cubic AuBC4N4 (space group P-43m, cubic) was studied in PBEsol, where its volume equals 17.9 Å³ per atom.
cubic VMn2Al intermetallic (space group Fm-3m, cubic) was studied in r2SCAN (remark: doubtful), where its volume equals 13.9 Å³ per atom.
La2ZnHg5Si2 (space group Amm2) was studied in r2SCAN+SOC, where its volume equals 22.5 Å³ per atom.
Within r2SCAN, monoclinic Li2CuVS3Se (space group Cm, monoclinic) is found to have a volume of 24.2 Å³ per atom.
orthorhombic LuScTe2BrCl (space group Pmm2, orthorhombic) (+1.5% (001) biaxial strain) was studied in PET-OMAD-S+D3(BJ) (machine-learned potential), where its volume equals 29.0 Å³ per atom.
Within PBEsol, monoclinic MgZnZrTiN4 (space group P2/m, monoclinic) is found to have a volume of 10.5 Å³ per atom.
Within HSE06, rhombohedral Al2C3N6 (space group R-3c, rhombohedral) is found to have a volume of 10.7 Å³ per atom.
Within HSEsol, trigonal magnesium zinc oxide (MgZn5O6) (space group P-3m1, trigonal) (at 3 GPa) is found to have a volume of 9.3 Å³ per atom.
Ba3AlO5 (space group I4/mcm) was studied in HSE06, where its volume equals 16.8 Å³ per atom.
NiPd2Pt3Sb6 (space group R-3) was studied in r2SCAN, where its volume equals 20.2 Å³ per atom.
VW4 (space group R-3m) was studied in PBEsol, where its volume equals 15.1 Å³ per atom.
Cd2PAt (space group I-42d) was studied in MN15, where its volume equals 32.9 Å³ per atom.
Within HSE06, monoclinic Ti8LiPtCu2 intermetallic (space group C2/m, monoclinic) is found to have a volume of 15.6 Å³ per atom.
Within PBEsol, rhombohedral In3Al2As4Sb (space group R3m, rhombohedral) is found to have a volume of 27.2 Å³ per atom.
t-ZrO2 (+1% (100) biaxial strain) was studied in PBEsol, where its volume equals 11.2 Å³ per atom. Measurements on unstrained ZrO2 (P42/nmc) find a volume of 11.16 Å³/atom (diffraction).
Within PET-OMat-S (machine-learned potential), trigonal nickel copper antimonide (NiCuSb2) (space group P-3m1, trigonal) is found to have a volume of 18.7 Å³ per atom. As measured, it has a volume of 18.26 Å³/atom (diffraction).
monoclinic MgHg5S5Se (space group Cm, monoclinic) was studied in r2SCAN, where its volume equals 26.0 Å³ per atom.
trigonal Mg2SiO4 (space group P-3m1, trigonal) (+1.5% (0001) biaxial strain) was studied in r2SCAN, where its volume equals 10.6 Å³ per atom. As measured, unstrained Mg2SiO4 (Pnma) has a volume of 10.37 Å³/atom (diffraction).
Within GFN1-xTB (tight binding), cubic AlB3N4 (space group P-43m, cubic) is found to have a volume of 7.2 Å³ per atom.
Within r2SCAN+rVV10, tetragonal RhNi intermetallic (space group P4/mmm, tetragonal) is found to have a volume of 12.1 Å³ per atom.
tetragonal InAl2NP2 (space group I-4m2, tetragonal) (uniaxial strain ε = -4.5% along [001]) was studied in r2SCAN, where its volume equals 17.5 Å³ per atom.
Within PBEsol, rhombohedral zinc cadmium oxide (ZnCd5O6) (space group R32, rhombohedral) is found to have a volume of 14.5 Å³ per atom.
hexagonal tin selenide (SnSe) (space group P63mc, hexagonal) was studied in optPBE-vdW, where its volume equals 31.0 Å³ per atom. In experiments on SnSe (Fm-3m), the volume is 27.27 Å³/atom (diffraction).
Within PBEsol, NiCu4In (space group P6/mmm) is found to have a volume of 12.7 Å³ per atom.